Calculated properties

* MoCoGaC (#164): r2SCAN+rVV10 density of states N(E) averaged over approximately E_F ± 0.2 eV 0.394 states/eV per atom
* Pd6In2SnSb (#187): PBEsol density of states N(E) averaged over approximately E_F ± 0.2 eV 0.464 states/eV per atom
* HfSnPtTe6 (#156): vdW-DF3-opt2 density of states N(E) averaged over approximately E_F ± 0.2 eV 0.394 states/eV per atom
* Ti2PtCuAl2 (#187), -0.8% uniaxial strain along [1-100]: optB86b-vdW density of states N(E) averaged over approximately E_F ± 0.2 eV 0.887 states/eV per atom
* NbNi5 (#216), at 6 GPa: TM density of states N(E) averaged over approximately E_F ± 0.2 eV 0.716 states/eV per atom
* BaScGeF (P4/nmm), on the lattice of BaAlGeF: r2SCAN density of states N(E) averaged over approximately E_F ± 0.2 eV 0.334 states/eV per atom
* zeta′-Au5Sn, +1.5% shear strain between [0001] and [1-100]: HSE06 density of states N(E) averaged over approximately E_F ± 0.2 eV 0.222 states/eV per atom
* Mn2AlB2 MAB phase: r2SCAN density of states N(E) averaged over approximately E_F ± 0.2 eV 0.317 states/eV per atom, spin polarization near E_F 50.65 %, maximum local spin moment 0.511 Bohr magnetons; vs lab value: ordered moment 0.71 μB (for Mn, 1.6 K, neutron powder diffraction)
* MgHfNi4 (#216): revTPSS density of states N(E) averaged over approximately E_F ± 0.2 eV 0.692 states/eV per atom
* GaBiO (#166): PBEsol density of states N(E) averaged over approximately E_F ± 0.2 eV 0.284 states/eV per atom
* LaZrC2 (R-3m): r2SCAN density of states N(E) averaged over approximately E_F ± 0.2 eV 0.613 states/eV per atom, mean Fermi velocity ⟨v_F⟩ 4.390 10⁵ m/s
* Ni2CoAl3 (#65), on the lattice of Ru2CoAl3: WC density of states N(E) averaged over approximately E_F ± 0.2 eV 0.586 states/eV per atom, spin polarization near E_F -10.58 %, maximum local spin moment 0.510 Bohr magnetons
* ZrCuAl (#74): WC density of states N(E) averaged over approximately E_F ± 0.2 eV 1.148 states/eV per atom
* UAuSb2 (#129): PBEsol+SOC (remark: not the ground state; doubtful) density of states N(E) averaged over approximately E_F ± 0.2 eV 1.592 states/eV per atom, maximum local spin moment 1.617 Bohr magnetons, max. abs. orbital moment on a single atom 2.358 Bohr magnetons
* MnFe2MgN (P4/mmm): LDA density of states N(E) averaged over approximately E_F ± 0.2 eV 0.922 states/eV per atom, spin polarization near E_F -12.40 %, maximum local spin moment 1.290 Bohr magnetons
* Ba2PtCuSb2 (#187): r2SCAN density of states N(E) averaged over approximately E_F ± 0.2 eV 0.410 states/eV per atom, isotropic shear modulus μ (Hill approximation) 28.48 GPa, VRH-averaged elastic modulus E 73.11 GPa, second-order elastic constant C11 112.5 GPa, second-order elastic constant C12 58.21 GPa, second-order elastic constant C13 26.85 GPa
* MnCo2In (#225), on the lattice of MnCo2Al: PBEsol density of states N(E) averaged over approximately E_F ± 0.2 eV 0.553 states/eV per atom, mean Fermi velocity ⟨v_F⟩ 2.281 10⁵ m/s, spin polarization near E_F 71.14 %, isotropic shear modulus μ (Hill approximation) 109.9 GPa, VRH-averaged elastic modulus E 297.8 GPa, second-order elastic constant C11 409.3 GPa
* MoRu3 (#25), +2% uniaxial strain along [010], other dimensions held: PBEsol density of states N(E) averaged over approximately E_F ± 0.2 eV 0.930 states/eV per atom, mean Fermi velocity ⟨v_F⟩ 4.546 10⁵ m/s, energy relative to the unstrained structure 10.33 meV/atom, uniaxial stress σ (positive in tension) 11.77 GPa
* VReSe4 (#8), at 4 GPa: r2SCAN+D3(BJ) density of states N(E) averaged over approximately E_F ± 0.2 eV 0.334 states/eV per atom
* VO2 (#58), on the lattice of MnO2: LDA+U density of states N(E) averaged over approximately E_F ± 0.2 eV 0.102 states/eV per atom, spin polarization near E_F 100 %, maximum local spin moment 1.043 Bohr magnetons
* FeCo4Ni3 (#25): AM05 density of states N(E) averaged over approximately E_F ± 0.2 eV 1.071 states/eV per atom, spin polarization near E_F -69.64 %, maximum local spin moment 2.446 Bohr magnetons
* MgHf2Pt4Zn (#166), +2.4% uniaxial strain along [0001]: vdW-DF-cx density of states N(E) averaged over approximately E_F ± 0.2 eV 0.497 states/eV per atom
* CaScSeS (R3m): MS2 density of states N(E) averaged over approximately E_F ± 0.2 eV 0.435 states/eV per atom, mean Fermi velocity ⟨v_F⟩ 4.890 10⁵ m/s
* Ni5Ag3 (#69): LDA density of states N(E) averaged over approximately E_F ± 0.2 eV 1.517 states/eV per atom, spin polarization near E_F -66.87 %, maximum local spin moment 0.490 Bohr magnetons